- hexagonal SmCo3B2 (space group P6/mmm, No. 191): r2SCAN meta-GGA mean atomic volume 11.0 Å³/atom; vs measured: volume 11.29 Å³/atom (diffraction)
- tetragonal ZrTiZn (space group P4/nmm, No. 129): r2SCAN meta-GGA mean atomic volume 18.1 Å³/atom
- rhombohedral RbK2YI6 (space group R3, No. 146): r2SCAN+rVV10 mean atomic volume 47.4 Å³/atom
- Rb4PbP2Se8 (space group Ibam): r2SCAN+rVV10 mean atomic volume 30.7 Å³/atom